DFT results

Ga2Al3P5 (space group I-4m2)
functional: hybrid DFT (HSE06)
theoretical band gap Eg: 2.3 eV

orthorhombic TbCoHg (space group Pnma, No. 62)
functional: DFT-PBE
unit cell dimension a: 7.334 angstrom
b lattice parameter: 3.913 angstrom
unit cell dimension c: 16.70 angstrom

trigonal Co₂Pd₂SiGe (space group P3m1, No. 156), uniaxial strain ε = -0.75% along [0001]
functional: DFT-PBEsol
cell volume per atom: 13 Å³ per atom

SrCaRu2O6 (space group I-42m)
functional: DFT-PBEsol
electronic DOS in a window of about ±0.2 eV centered on the Fermi energy: 0.582 states/eV per atom
spin polarisation near the Fermi level: -26.00 %
maximum local spin moment: 1.122 Bohr magnetons

Cs4As3Cl3 (space group Cm), +2% biaxial strain in the (001) plane
functional: PBE+D3
cell volume per atom: 45 Å³ per atom

rhombohedral TiCoNiSi₃ (space group R3m, No. 160)
functional: PET-OMat-S (machine-learned potential)
Hill-averaged shear modulus GH: 60.08 GPa
Hill-averaged Young's modulus: 159.2 GPa
second-order elastic constant C11: 230.4 GPa
second-order elastic constant C12: 124.5 GPa
second-order elastic constant C13: 101.8 GPa
second-order elastic constant C33: 245.9 GPa

Na2VOsO6 (space group R-3)
functional: DFT-PBEsol
enthalpy of formation: -1.8 eV atom⁻¹

B2CS (space group R3m)
functional: DFT-PBEsol
conduction-band effective mass: 0.35 m_e

trigonal PbCdSe₂ (space group P3m1, No. 156)
functional: DFT (LDA)
crystal density: 6.245 g/cc
mean nearest-neighbour distance: 2.676 angstrom
unit cell dimension a: 4.271 angstrom
unit cell dimension c: 8.036 angstrom
average first-shell bond length around the Se site: 2.712 angstrom

cubic perovskite STO, uniaxial strain ε = +0.8% along [111]
functional: DFT-PBE
theoretical Eg (direct): 2.094 eV
measured: unstrained SrTiO3 (Pm-3m): smallest direct gap = 3.85 eV (spectroscopic ellipsometry at room temperature)

Ga5AlN5P (space group P3m1), +4.5% biaxial strain in the (0001) plane
functional: PET-OMAD-S (machine-learned potential)
ΔE vs. the undeformed cell: 46.58 meV/atom
average in-plane normal stress (+ tensile, − compressive): 12.34 GPa

tetragonal Ge₅As₃ (space group P4/mmm, No. 123), P4/mmm-ordered, unlike-pair fraction 58%
functional: DFT-PBE
remark: doubtful
electronic DOS in a window of about ±0.2 eV centered on the Fermi energy: 0.503 states/eV per atom
relative energy E_rel (reference: Pm3̄m ordering): 8.609 meV/atom